Calculated properties

Compound & Space group & Case & Method & Remark & Result & observed \\
\hline
Cd2HgTe3 & I-4m2 & -1.6% biaxial strain in the (001) plane & DFT-PBEsol & - & lowest optical phonon at the zone centre (negative if imaginary) 24.15 cm⁻¹ & - \\
LuNi4Sn & F-43m & - & LAK & - & density of states within about 0.2 eV of the Fermi level 0.763 states/eV per atom & - \\
Hg2BeTe3 & P3m1 & - & MACE-MPA-0 (machine-learned potential) & without LO-TO splitting & highest zone-center phonon frequency 441 cm⁻¹ & - \\
Sr2HfZrO6 & I4/m & -0.8% biaxial strain in the (001) plane & DFT (r2SCAN) & - & mean electron effective mass 0.68 electron masses & - \\
AgPd3Zn4 & R-3m & at 6 GPa & PET-OMat-S (machine-learned potential) & - & volume 14.6 Å³ per atom & - \\
MgSnO2 & - & freestanding sheet & MACE-MPA-0 (machine-learned potential) & - & formation energy -1.85 eV per atom & - \\
beta-SiC & - & - & DFT-PBE & - & mean electronic relative permittivity 7.003; long-wavelength refractive index (mean over directions) 2.646; birefringence (extraordinary less ordinary index) 0.000 & electronic permittivity 6.52 (3C), refractive index 2.6916 (3C, at 498 nm); SiC (α (4H or 6H)): size of the birefringence 0.043 (single crystal, at 589 nm) \\
CdMn3S4 & P-3m1 & at 1.5 GPa & DFT-PBE & - & volume 17.4 Å³ per atom & - \\
SnGe3 & P-4m2 & - & DFT (LDA) & - & volume 25.0 Å³ per atom & - \\
Sn2S3Se & - & sheet & DFT-PBEsol & doubtful & electron affinity 5.19 eV & - \\
SrHfCO & R3m & -1.6% biaxial strain in the (0001) plane & PET-OMat-S (machine-learned potential) & - & energy relative to the unstrained cell 7.296 meV/atom; mean in-plane stress, positive in tension -5.021 GPa & - \\
SrMgO2 & R-3m & - & DFT (LDA) & - & elastic constant C33 260.6 GPa; elastic constant C44 79.98 GPa; Poisson's ratio (Hill average) 0.278; longitudinal speed of sound in a polycrystal 6.669 km/s; transverse speed of sound in a polycrystal 3.700 km/s; elastic Debye temperature 528.1 K & - \\
BaYAs & I4/mmm & +1% biaxial strain in the (110) plane & DFT-PBE & - & strain normal to the (110) plane -0.413 % & - \\
stishovite (SiO2) & P42/mnm & - & DFT-PBE & - & volume 8.1 Å³ per atom & volume 7.77 Å³/atom (300 K, diffraction) \\
w-BN & - & -1.5% biaxial strain in the (0001) plane & DFT-PBEsol & - & volume 5.7 Å³ per atom & unstrained BN (F-43m): volume 5.91 Å³/atom (diffraction) \\
CuNi2TeO6 & R3 & - & MACE-MPA-0 (machine-learned potential) & - & volume 10.8 Å³ per atom & - \\
Co2Cu2AlGaAs2 & Pm & +2.4% biaxial strain in the (100) plane & DFT-PBE & - & longest distance from Ga to its first shell of neighbours 2.889 Å; strain normal to the (100) plane -2.936 % & - \\
HfWO4 & P4/mmm & - & DFT (r2SCAN) & doubtful: it includes the strain energy of another functional's geometry & formation energy -2.67 eV per atom & - \\
Ag2GaVTe4 & I-4 & +3% uniaxial strain along [001] & DFT (LDA) & - & net magnetic moment 0.25 μB per atom & - \\
α-SnO & P4/nmm & -0.8% biaxial strain in the (100) plane & PBE+D3(BJ) & - & density of states within about 0.2 eV of the Fermi level 0.040 states/eV per atom; energy relative to the unstrained cell 0.387 meV/atom; mean in-plane stress, positive in tension -0.263 GPa & - \\
ZrN & Fm-3m & on the lattice of TiN & SevenNet-l3i5 (machine-learned potential) & - & shear modulus (Hill average) 221.3 GPa; Young's modulus (Hill average) 601.9 GPa; elastic constant C11 1495 GPa; elastic constant C12 326.4 GPa; elastic constant C44 99.68 GPa; Poisson's ratio (Hill average) 0.360 & unstrained ZrN (NaCl type, Fm-3m): shear modulus 159 GPa; unstrained ZrN (fcc, Fm-3m): Young's modulus 510 GPa \\
Ga2AlPSb2 & P3m1 & +0.75% biaxial strain in the (0001) plane & DFT (r2SCAN) & - & theoretical band gap 0.00 eV & - \\
Ba2PbWO6 & I4/m & - & DFT (r2SCAN) & - & hole mass (harmonic mean over directions) 0.406 m_e & - \\
zinc-blende ZnSe & - & - & Stillinger-Weber (force field) & - & bulk modulus 63 GPa & bulk modulus 62 GPa (zincblende, ultrasonic) \\